When corundum-type Mg4Ta2O9 ((11-20)-plane biaxial strain: +2.4%) is calculated with DFT-r2SCAN, the cell volume per atom is 11.1 A^3/atom. Measurements on unstrained Mg4Ta2O9 (P-3c1) find a volume of 10.82 Å³/atom (diffraction). We ran DFT-PBEsol on NiCoB2 (Pmn21, orthorhombic) and found that its DOS near EF (about ±0.2 eV) is 0.470 states/eV per atom. We ran EAM (force field) on 2H-Au and found that its Voigt–Reuss–Hill shear modulus is 24.66 GPa, its Hill Young's modulus EH is 70.49 GPa, its energy relative to the face-centred cubic (fcc) structure is 1.05 meV/atom, its ν_VRH is 0.429, its longitudinal wave velocity of the polycrystalline aggregate is 3.210 km/s and its aggregate shear-wave velocity VS is 1.131 km/s. Experiment gives Au (Fm-3m) a shear modulus of 27.8 GPa (298 K) and a Young's modulus of 79 GPa (annealed). Experiment gives Au (fcc, Fm-3m) a Poisson's ratio of 0.44. Experiment gives Au (phase not stated) a longitudinal speed of sound of 3.24 km/s (plate (bulk) velocity) and a transverse speed of sound of 1.2 km/s (hard drawn, isotropic). When Sr2WTeO8 (I-4, tetragonal) is calculated with DFT-r2SCAN, the CBM effective mass is 1.02 mₑ. When YTaBr7Cl (P1, triclinic) ((100)-plane biaxial strain: +1.2%) is calculated with PBE+D3(BJ), the cell volume per atom is 32.5 A^3/atom. We ran PET-MAD-S 1.6 (machine-learned potential) on AlSr2VO6 (P4/mmm) and found that its cell volume per atom is 11.0 A^3/atom. When WMoCuAl5 (P4/mmm, tetragonal) ([110], [001] shear strain component = +2.25%) is calculated with MACE-MPA-0 (machine-learned potential), the elastic strain energy is 2.372 meV/atom and the shearing stress is 2.361 GPa. We ran DFT-PBEsol on cubic antiperovskite Ca3NP and found that its incompressibility is 68 GPa. When 2H-GaAs is calculated with revPBE, the cell volume per atom is 24.8 A^3/atom. When GaAs (F-43m) is measured, the volume is 22.59 Å³/atom (diffraction). When LaLuAl2O6 (I-42m) (-2.4% biaxial strain in the (100) plane) is calculated with PET-OMat-S (machine-learned potential), the cell volume per atom is 10.3 A^3/atom. We ran rev-vdW-DF2 on HfSSe (P3m1) and found that its cell volume per atom is 23.4 A^3/atom. We ran PET-OMAD-S (machine-learned potential) on rock-salt ZrN and found that its cell volume per atom is 11.8 A^3/atom. Experimentally, it has a volume of 11.99 Å³/atom (diffraction).